Calculations on AgSeO3 (P21/m, no. 11) (+3% (001) biaxial strain) with HSE yield a longest O bond length in the first coordination shell of 1.917 angstrom and a strain perpendicular to the (001) plane of -1.520 %.
With HSE06+D3(BJ), we obtain for Sb2N4Se3S (Cm, no. 8) a calculated energy band gap of 0.0 eV.
Calculations on RbAgF2 (R-3m) with DFT-LDA (remark: without LO-TO splitting) yield a highest Γ-point phonon frequency of 512 1/cm.
Calculations on HfV2CN2 (I4mm, no. 107) with HSE yield a volume of 10 Å3/atom.
Calculations on HfPt2 (Fmmm) with WC yield a calculated energy band gap of 0.0 eV.
With r²SCAN, we obtain for Ti3C (Cmmm) a formation enthalpy of -0.5 eV atom⁻¹.
Calculations on MoCo3 (Pm-3m) with HSE (remark: doubtful: it includes the strain energy of another functional's geometry) yield a formation enthalpy of 0.5 eV atom⁻¹. As measured, MoCo3 (P63/mmc) has a formation enthalpy of -21.2 kJ/mol (298 K, solid-electrolyte emf data).
Calculations on Ca2Mg4Pd3Pt (Amm2) with r²SCAN yield a formation enthalpy of -0.6 eV atom⁻¹.
Calculations on Ti2PdIn (P4/mmm) with HSE yield a DOS within ~0.2 eV of E_F of 0.827 states/eV per atom and a mean carrier speed at the Fermi energy of 4.214 10⁵ m/s.
Calculations on Ti2N (R-3m, no. 166) (with the lattice vectors of Hf2N) with HSE yield a calculated energy band gap of 0.0 eV.
Calculations on BaSrAg2S2Se (Cm, no. 8) with r²SCAN yield an average high-frequency dielectric constant of 6.109 and a mean long-wavelength refractive index of 2.472.
With AM05, we obtain for La2Ti2O7 (C2/m, no. 12) a formation enthalpy of -3.4 eV atom⁻¹.